Within DFT (r2SCAN), 1T-ZrSe2 (space group P-3m1, #164) is found to have a ΔEf of -1.58 eV atom⁻¹. Within r2SCAN+rVV10, tetragonal scheelite BiVO4 (space group I41/a, #88) is found to have a calculated bandgap of 2.37 eV. Experimentally, Cd12Ge17B8O58 (P-4) has a = 14.928, c = 4.697 Å (293 K, diffraction). tetragonal Cd12Ge17B8O58 (space group P-4, #81) was studied in vdW-DF-cx, where its cell length a equals 14.973 Å and its unit cell dimension c equals 4.717 Å. When Na2S (Fm-3m) is measured, the formation enthalpy is -372 kJ/mol (cubic, 298 K). cubic Na2S was studied in r2SCAN+rVV10, where its ΔEf equals -1.27 eV atom⁻¹.